First-principles data

compound & symmetry & system & method & remark & calculated band gap [eV] & measured \\
\hline
ordered Ba0.5Ca0.5Mn2As2 & Pm & - & HSE & not the ground state & 0.00 & - \\
CuMnNaSe2 & Cm & -0.8% (001) biaxial strain & r²SCAN & - & 1.10 & - \\
NbSSe & R-3m & - & HSE06+D3(BJ) & - & 0.00 & - \\
O3PbSn & R3c & - & DFT-LDA & - & 1.54 & O3PbSn (Fd-3m): band gap = 2.8 eV (powder, UV-vis diffuse reflectance) \\
Cd3HgTe4 & Fmm2 & - & HSE & - & 1.09 & Cd0.75Hg0.25Te (alloy, F-43m): optical gap = 1.03 eV (film, electrodeposited, annealed at 300 C, optical absorption) \\
face-centered cubic Rh & - & - & WC & - & 0.00 & band gap = 0 eV (a metal, no gap) \\
CoNi3Sn6Y & Cm & -3% (001) biaxial strain, out-of-plane dimension fixed & PBEsol+DMFT & - & 0.00 & - \\
BiIO & - & free-standing 2D crystal, ε_biax = +2.25% in plane & GGA-PBEsol & - & 1.37 & - \\
ordered CdSe0.5Te0.5 & P3m1 & shear strain of +1.5% between the [0001] and [11-20] directions & RS-DDH & - & 1.08 & - \\
AuSn4InSb4 & P2 & at 1.5 GPa & r²SCAN & - & 0.00 & - \\
AlNbO6Sr2 & Fm-3m & - & DD-RSH-CAM & - & 5.94 & - \\
Hf3TiRh4Si4 & P-1 & - & HSE & - & 0.00 & - \\
ordered Hf0.8Ti0.2S0.2Se1.8 & Cm & - & HSE06+D3 & - & 0.86 & - \\
ScCo2Ga & Cmcm & - & GGA-PBEsol & - & 0.00 & - \\
Ga6Pd & P4/mmm & - & r²SCAN & - & 0.00 & - \\
Ag2TeCl6 & R-3 & R-3 order with 67% unlike pairs & HSE12s & - & 3.48 & - \\
Al3Pt2 & P-3m1 & shear strain of +2.25% between the [0001] and [1-100] directions & HSE03 & - & 0.00 & - \\
Al3As3In4Sb4 & Imm2 & - & HSE & - & 0.80 & - \\
BaBiS3 & Pm-3m & - & PBEsol+SOC & - & 0.00 & - \\
Fe3Mn2Ni3Rh2 & P4/mmm & - & HISS & - & 0.00 & - \\
Bi2HgSn & Pmmn & - & OFR2 & - & 0.00 & - \\
C6H6ClN & P2_1/m & - & r2SCAN+D4 & - & 4.06 & - \\
SeTe2 & P6_3mc & under uniaxial strain of +3% in the [0001] direction, other dimensions fixed & r2SCAN+D3(BJ) & - & 0.71 & - \\
MgIn2Se2Te2 & C2 & -3.6% biaxial strain in the (001) plane, other dimensions held & DD-r2SCANH & - & 2.18 & - \\